First-principles data

formula; space group; system; method; remark; result; measured
WPt₃; R-3m; -; DFT-r2SCAN; -; formation energy -0.14 eV per atom; -
yttrium oxyselenide; P-3m1; -; DFT-r2SCAN; -; formation energy -3.42 eV per atom; -
(132)-oriented Zr₃AlGe₂Si₃ surface; Cmcm; -; DFT-r2SCAN; -; work function 4.08 eV; -
Nb4MoTe4; I4/m; -; DFT-r2SCAN; -; formation energy -0.45 eV per atom; -
KZn₂Ta₂F₁₅; R-3c; -; DFT-r2SCAN; -; "shear modulus 10 GPa; Young's modulus 26 GPa"; -
(01-18)-oriented La₂Ni₂S surface; R-3m; -; DFT-r2SCAN; -; surface energy 0.99 J/m²; -
MoCd7As16; I222; -; DFT-r2SCAN; -; formation energy -0.04 eV per atom; -
Mg₁₆Ti₁₅WO₄₈; P1; nonmagnetic calculation; DFT-r2SCAN; -; "density 4.18 g/cm³; cohesive energy 6.18 eV/atom; states at Fermi level 0.251 per eV per atom"; -
RbTi₃N₄; P6₃/mmc; -; DFT-r2SCAN; -; "density 5.12 g/cm³; energy above competing phases 46 meV/atom; cohesive energy 5.71 eV/atom; states at Fermi level 0.32 per eV per atom"; -
ScCoC₂; Amm2; -; DFT-r2SCAN; -; net magnetic moment 0.00 μB per atom; -
(100)-oriented Cu₄Te₅S surface; Pmmn; -; DFT-r2SCAN; -; work function 5.08 eV; -
B2 nickel monoaluminide; Pm-3m; -; DFT-r2SCAN; -; volume 11.7 Å³ per atom; volume 11.96 Å³/atom (diffraction)
PdCd₁₅Ge₈Si₈P₃₂; I-4; -; r2SCANh; -; calculated band gap 1.00 eV; -
Sc2Pt2SnTe; P-4m2; (001) surface; r2SCAN+rVV10; may be polar; surface energy 1.46 J/m²; -
Be₂TeSe; Pna2₁; -; DFT-HSE06; -; calculated band gap 3.46 eV; -
Bi₄Ge₅BO₁₇F; P1; -; DFT-PBEsol; -; net magnetic moment 0.00 μB per atom; -
Cs₂NaYI₆; P2₁/c; -; DFT-r2SCAN; -; calculated band gap 3.75 eV; optical gap 3.65 eV (powder, diffuse reflectance)
FeCoNiGa; F-43m; -; DFT-r2SCAN; -; volume 11.7 Å³ per atom; -
mercuric tungstate; Pca2₁; -; r2SCAN+rVV10; -; volume 13.6 Å³ per atom; HgWO4 (C2/c): volume 13.47 Å³/atom (295 K, diffraction)
LiMg₂AlTeSe₃; R-3m; -; r2SCAN+rVV10; -; formation energy -1.18 eV per atom; -
Hf5Tl2B8; P-6m2; -; DFT-PBEsol; -; bulk modulus 175 GPa; -
BaSr₄Te₅; I4/mmm; -; DFT-HSE06; -; "calculated least direct gap 2.36 eV; calculated band gap with spin-orbit coupling 2.03 eV"; -
AuAlF₈; P-1; -; r2SCAN+rVV10; -; formation energy -2.13 eV per atom; -
caesium fluoride; P6₃/mmc; -; DFT-r2SCAN; -; net magnetic moment 0.00 μB per atom; -
BeIn2S4; I-4; -; DFT-HSE06; -; "calculated least direct gap 2.93 eV; density 3.90 g/cm³; energy above competing phases 24 meV/atom"; -
MgPtAl2O6; P-1; -; TASK; -; calculated excess of the least direct gap over the band gap in TASK 0.02 eV; -
Mg₂S₂Cl₃; P-1; -; DFT-r2SCAN; -; "density 1.94 g/cm³; energy above competing phases 80 meV/atom; cohesive energy 3.44 eV/atom"; -
USeS; Pnma; -; DFT-r2SCAN; -; formation energy -1.73 eV per atom; -
TlGa₂₆SbAs₂₆; F-43m; -; DFT-PBEsol; -; calculated band gap 0.24 eV; -
La₃PaO₇; Cmcm; -; DFT-HSE06; -; volume 16.3 Å³ per atom; -
(0001)-oriented TiTa₂Au₂C₂ surface; R-3m; -; DFT-r2SCAN; -; work function 4.18 eV; -
Al₂SnTe₄; I422; -; r2SCAN+rVV10; -; "density 5.19 g/cm³; energy above competing phases 61 meV/atom; cohesive energy 3.40 eV/atom"; -